DFT results

Mn$_{5}$O$_{8}$ in C2/m; r2SCAN+U; volume 11.9 Å³ per atom; vs observed: volume = 10.42 Å³/atom (diffraction)
MgSe2 in C2/m; r2SCAN+rVV10; mean Bader basin volume (Mg) 6.2 Å³; mean Bader basin volume (Se) 33.3 Å³
SrNi$_{2}$AsN in Cmcm; r²SCAN; formation energy -0.52 eV per atom
Mg$_{3}$VIr$_{4}$ in P4/mmm; r²SCAN; mean spins with what they induce (V) 0.48 μB